Simulation summary

compound  symmetry  system  functional  remark  result  measured
K3TaNb2O9  Cm  -  r2SCAN  doubtful  directionally averaged hole effective mass (harmonic mean) 1.506 m_e  -
zinc(II) selenide (ZnSe)  -  -1.5% (110) biaxial strain  PBEsol  without LO-TO splitting  top zone-centre optical mode 219 cm-1  unstrained ZnSe (zincblende, F-43m): highest zone-centre phonon = 207 cm⁻¹ (Raman scattering)
TiCo2Pd  P4mm  using the MnCo2Pd cell parameters  PBE  -  N(E) within ~0.2 eV of EF 1.157 states/eV per atom; mean Fermi speed 2.068 10⁵ m/s; degree of spin polarisation around EF -26.74 %; max. atomic spin moment ms 1.808 Bohr magnetons  -
AlB5P6  Cm  under uniaxial strain of -1.6% in the [100] direction  GFN1-xTB (tight binding)  -  directionally averaged hole effective mass (harmonic mean) 0.234 m_e; E(ε) − E(0) 2.569 meV atom⁻¹; longitudinal stress in uniaxial tension (+) or compression (−) -3.831 GPa  -
MgZnO2  P4/mmm  -  LDA  -  unit-cell parameter a 2.970 angstrom; cell parameter along the c axis 4.190 angstrom; ρ_calc 5.469 g/cm^3; mean nearest-neighbour distance 2.095 angstrom; d_min(Mg–first shell) 2.095 angstrom; longest Mg–neighbour distance in the first coordination sphere 2.100 angstrom  -
cobalt (Co)  Fm-3m  -1.2% (001) biaxial strain  PBE  -  atomic volume 10.9 Å^3/atom  unstrained Co (Fm-3m): volume = 11.13 Å³/atom (diffraction)
pyrophanite (manganese(II) titanate)  R-3  -  r2SCAN  not the ground state  max. atomic spin moment ms 4.456 Bohr magnetons  ordered moment = 4.6 μB (for Mn, neutron diffraction)
demicheleite-(Br) (bismuth sulfide bromide)  -  +2.4% strain along the [001] axis, no transverse cell relaxation  PET-OMAD-S+D3(BJ) (machine-learned potential)  -  E(ε) − E(0) 1.792 meV atom⁻¹; longitudinal stress in uniaxial tension (+) or compression (−) 0.899 GPa  -
Pt2Ge  P6_3/mmc  P = 4.5 GPa  r2SCAN  -  atomic volume 15.3 Å^3/atom  -
WGeSi  Pmc21  -  PBEsol  -  N(E) within ~0.4 eV of EF 0.121 states/eV per atom  -
Co2NiSi6  I4/mmm  -  PBE  -  E_f -0.46 eV atom⁻¹  -
WMoO6  P2_1/m  +2.25% (001) biaxial strain  rev-vdW-DF2  -  atomic volume 12.9 Å^3/atom  -
TiV3O8  P2/m  -0.5% (001) biaxial strain  r2SCAN  -  N(E) within ~0.4 eV of EF 0.390 states/eV per atom; degree of spin polarisation around EF 99.56 %; max. atomic spin moment ms 1.307 Bohr magnetons; E(ε) − E(0) 0.509 meV atom⁻¹; direction-averaged in-plane stress σip (positive for tension) -1.616 GPa  -
AuO2F6  P-1  P = 4 GPa  r2SCAN+rVV10  -  calculated bandgap 0.00 eV  -
Mn2CoFe  P4/mmm  -  TPSS  -  magnetic moment per atom 1.77 μB per atom  -
TaNbN2  P-6  under uniaxial strain of +1% in the [0001] direction  PBE+rVV10L  -  N(E) within ~0.4 eV of EF 0.129 states/eV per atom  -